Within PBEsol, BaBiN3 in Pm-3m is found to have a Voigt-Reuss-Hill Poisson ratio ν_VRH of 0.344, a polycrystalline longitudinal sound velocity of 4.261 km s⁻¹, a polycrystalline shear wave velocity of 2.079 km s⁻¹ and a ΘD (elastic) of 272.8 K.
Within PBEsol, cubic Hf3GaC in Pm-3m is found to have a Voigt-Reuss-Hill Poisson ratio ν_VRH of 0.279, a polycrystalline longitudinal sound velocity of 4.751 km s⁻¹, a polycrystalline shear wave velocity of 2.630 km s⁻¹ and a ΘD (elastic) of 339.0 K.
Within LDA, cubic Rb2PdH6 in Fm-3m is found to have a Voigt-Reuss-Hill Poisson ratio ν_VRH of 0.315, a polycrystalline longitudinal sound velocity of 2.950 km s⁻¹, a polycrystalline shear wave velocity of 1.532 km s⁻¹ and a ΘD (elastic) of 203.9 K.
Within PBEsol, cubic V6WSi in Pm-3 is found to have a Voigt-Reuss-Hill Poisson ratio ν_VRH of 0.321, a polycrystalline longitudinal sound velocity of 6.355 km s⁻¹, a polycrystalline shear wave velocity of 3.261 km s⁻¹ and a ΘD (elastic) of 460.0 K.
cubic strontium boride (SrB6) in Pm-3m was studied in HSE06, where its Voigt-Reuss-Hill Poisson ratio ν_VRH equals 0.194, its polycrystalline longitudinal sound velocity equals 9.494 km s⁻¹, its polycrystalline shear wave velocity equals 5.849 km s⁻¹ and its ΘD (elastic) equals 878.6 K. As measured, it has a Debye temperature of 889 K.
Within r2SCAN, cubic Ni6BBi2 in Fm-3m is found to have a Voigt-Reuss-Hill Poisson ratio ν_VRH of 0.414, a polycrystalline longitudinal sound velocity of 4.073 km s⁻¹, a polycrystalline shear wave velocity of 1.558 km s⁻¹ and a ΘD (elastic) of 223.7 K.
Within r2SCAN, cubic ordered Hf3Sn0.5Si0.5 in Pm-3 (keeping the Hf6WSi lattice) is found to have a Voigt-Reuss-Hill Poisson ratio ν_VRH of 0.317, a polycrystalline longitudinal sound velocity of 4.048 km s⁻¹, a polycrystalline shear wave velocity of 2.095 km s⁻¹ and a ΘD (elastic) of 257.8 K.
Within PBEsol, tetragonal ScMnGe in I4/mmm is found to have a Voigt-Reuss-Hill Poisson ratio ν_VRH of 0.254, a polycrystalline longitudinal sound velocity of 5.850 km s⁻¹, a polycrystalline shear wave velocity of 3.358 km s⁻¹ and a ΘD (elastic) of 440.9 K.
cubic lead nickelate (PbNiO3) in Pm-3m was studied in PBEsol, where its Voigt-Reuss-Hill Poisson ratio ν_VRH equals 0.304, its polycrystalline longitudinal sound velocity equals 5.490 km s⁻¹, its polycrystalline shear wave velocity equals 2.911 km s⁻¹ and its ΘD (elastic) equals 438.9 K.
RbIF in I4/mmm was studied in r2SCAN (remark: doubtful: two programs disagree under PBEsol), where its Voigt-Reuss-Hill Poisson ratio ν_VRH equals 0.391.
Within LDA, NaCl-type yttrium monoarsenide is found to have a Voigt-Reuss-Hill Poisson ratio ν_VRH of 0.234, a polycrystalline longitudinal sound velocity of 5.374 km s⁻¹, a polycrystalline shear wave velocity of 3.167 km s⁻¹ and a ΘD (elastic) of 366.4 K.
SnS2 in Fd-3m was studied in r2SCAN, where its Voigt-Reuss-Hill Poisson ratio ν_VRH equals 0.230, its polycrystalline longitudinal sound velocity equals 4.457 km s⁻¹, its polycrystalline shear wave velocity equals 2.641 km s⁻¹ and its ΘD (elastic) equals 303.4 K.
cubic Ag3TlHfS4 in P-43m was studied in HSE06, where its Voigt-Reuss-Hill Poisson ratio ν_VRH equals 0.392 and its polycrystalline longitudinal sound velocity equals 2.780 km s⁻¹.
NbOs3 in Pm-3m was studied in HSE06, where its Voigt-Reuss-Hill Poisson ratio ν_VRH equals 0.271, its polycrystalline longitudinal sound velocity equals 5.775 km s⁻¹, its polycrystalline shear wave velocity equals 3.239 km s⁻¹ and its ΘD (elastic) equals 438.3 K.
Within PBEsol, Ba2UNiO6 in Fm-3m is found to have a Voigt-Reuss-Hill Poisson ratio ν_VRH of 0.310, a polycrystalline longitudinal sound velocity of 5.086 km s⁻¹, a polycrystalline shear wave velocity of 2.667 km s⁻¹ and a ΘD (elastic) of 368.2 K.
Within HSE06, cubic Ta3Ag in Pm-3n is found to have a Voigt-Reuss-Hill Poisson ratio ν_VRH of 0.461, a polycrystalline longitudinal sound velocity of 3.743 km s⁻¹, a polycrystalline shear wave velocity of 1.003 km s⁻¹ and a ΘD (elastic) of 130.6 K.
Nb3W5 in Im-3m was studied in PBEsol, where its Voigt-Reuss-Hill Poisson ratio ν_VRH equals 0.317, its polycrystalline longitudinal sound velocity equals 5.236 km s⁻¹, its polycrystalline shear wave velocity equals 2.708 km s⁻¹ and its ΘD (elastic) equals 356.3 K.
Ag3BiSe4 in P-43m was studied in SG4, where its Voigt-Reuss-Hill Poisson ratio ν_VRH equals 0.431, its polycrystalline longitudinal sound velocity equals 3.151 km s⁻¹, its polycrystalline shear wave velocity equals 1.099 km s⁻¹ and its ΘD (elastic) equals 123.5 K.
WTiCrC3 in P-6m2 (P-6m2 order with 14% unlike pairs) was studied in PBEsol, where its Voigt-Reuss-Hill Poisson ratio ν_VRH equals 0.273, its polycrystalline longitudinal sound velocity equals 7.721 km s⁻¹, its polycrystalline shear wave velocity equals 4.315 km s⁻¹ and its ΘD (elastic) equals 672.6 K.
Within r2SCAN, LiNbRhIn in F-43m (on the lattice of LiNbRhAl) is found to have a Voigt-Reuss-Hill Poisson ratio ν_VRH of 0.316, a polycrystalline longitudinal sound velocity of 6.125 km s⁻¹, a polycrystalline shear wave velocity of 3.176 km s⁻¹ and a ΘD (elastic) of 435.6 K.
Within r2SCAN, orthorhombic CaCoIn in Pnma is found to have a Voigt-Reuss-Hill Poisson ratio ν_VRH of 0.333, a polycrystalline longitudinal sound velocity of 4.180 km s⁻¹, a polycrystalline shear wave velocity of 2.092 km s⁻¹ and a ΘD (elastic) of 254.7 K.
Within r2SCAN, cubic Ni2SiSe4 in Fd-3m is found to have a Voigt-Reuss-Hill Poisson ratio ν_VRH of 0.380.
Within PBEsol, spinel tricobalt tetraselenide is found to have a Voigt-Reuss-Hill Poisson ratio ν_VRH of 0.357, a polycrystalline longitudinal sound velocity of 5.042 km s⁻¹, a polycrystalline shear wave velocity of 2.379 km s⁻¹ and a ΘD (elastic) of 315.1 K.
cubic SnNi3S4 in P-43m was studied in PBEsol, where its Voigt-Reuss-Hill Poisson ratio ν_VRH equals 0.295, its polycrystalline longitudinal sound velocity equals 4.328 km s⁻¹, its polycrystalline shear wave velocity equals 2.334 km s⁻¹ and its ΘD (elastic) equals 305.5 K.
Within vdW-DF-cx, Zn4C in Pm-3m is found to have a Voigt-Reuss-Hill Poisson ratio ν_VRH of 0.381.
rock-salt ScP in Fm-3m was studied in PBEsol, where its Voigt-Reuss-Hill Poisson ratio ν_VRH equals 0.239, its polycrystalline longitudinal sound velocity equals 7.433 km s⁻¹, its polycrystalline shear wave velocity equals 4.350 km s⁻¹ and its ΘD (elastic) equals 546.7 K.
Lu3GaO in Pm-3m was studied in PBEsol, where its Voigt-Reuss-Hill Poisson ratio ν_VRH equals 0.281, its polycrystalline longitudinal sound velocity equals 3.944 km s⁻¹, its polycrystalline shear wave velocity equals 2.178 km s⁻¹ and its ΘD (elastic) equals 273.3 K.
cubic Ba2ScBiO6 in Fm-3m was studied in PBEsol, where its Voigt-Reuss-Hill Poisson ratio ν_VRH equals 0.240, its polycrystalline longitudinal sound velocity equals 5.913 km s⁻¹, its polycrystalline shear wave velocity equals 3.457 km s⁻¹ and its ΘD (elastic) equals 467.3 K.
cubic Cs2TlAlCl6 in Fm-3m (keeping the Cs2TlRhCl6 lattice) was studied in r2SCAN, where its Voigt-Reuss-Hill Poisson ratio ν_VRH equals 0.330, its polycrystalline longitudinal sound velocity equals 3.210 km s⁻¹, its polycrystalline shear wave velocity equals 1.617 km s⁻¹ and its ΘD (elastic) equals 173.0 K.
HfZrCoSi2 in I-4m2 was studied in PBEsol, where its Voigt-Reuss-Hill Poisson ratio ν_VRH equals 0.381, its polycrystalline longitudinal sound velocity equals 5.034 km s⁻¹, its polycrystalline shear wave velocity equals 2.206 km s⁻¹ and its ΘD (elastic) equals 293.1 K.
Within PBEsol, FeCu2Ga in P4/mmm is found to have a Voigt-Reuss-Hill Poisson ratio ν_VRH of 0.304, a polycrystalline longitudinal sound velocity of 5.470 km s⁻¹, a polycrystalline shear wave velocity of 2.901 km s⁻¹ and a ΘD (elastic) of 424.8 K.
Within r2SCAN, Co2MnGa in P4/mmm (started as P4/mmm (form 2)) is found to have a Voigt-Reuss-Hill Poisson ratio ν_VRH of 0.279, a polycrystalline longitudinal sound velocity of 5.880 km s⁻¹, a polycrystalline shear wave velocity of 3.255 km s⁻¹ and a ΘD (elastic) of 477.9 K. Measurements on Co2MnGa (L21 full Heusler, Fm-3m) find a Debye temperature of 360 K (single crystal, calorimetric, specific heat).